Calculated properties

Task: estimate the PBE+D3(BJ) result for ε-indium(II) selenide.
Answer: ΔEf -0.48 eV/atom
When InSe (phase not stated) is measured, the formation enthalpy is -118 kJ/mol (298.15 K).

Task: estimate the GGA-PBEsol result for B2 PdMn (+1.5% isotropic strain within the (110) plane).
Answer: average volume per atom 14.4 A^3/atom
In the lab, unstrained PdMn (Pm-3m) shows a volume of 15.63 Å³/atom (diffraction).

Q: What does GGA-PBEsol give for monoclinic InGaO3 (space group C2/m) (-1.5% uniaxial strain along [010])?
A: The strain-induced change in total energy is 1.930 meV per atom and the uniaxial stress σ (positive in tension) is -3.361 GPa.

Q: What does GGA-PBE give for cubic lithium thallium indium fluoride LiTl2InF6 (space group No. 225) (uniaxially strained by -1% along [001])?
A: The lowest ω_opt(Γ) (< 0 if imaginary) is 44.18 cm-1, the direction-averaged optical dielectric constant is 3.074, the mean long-wavelength refractive index is 1.753 and the ne − no is 0.003.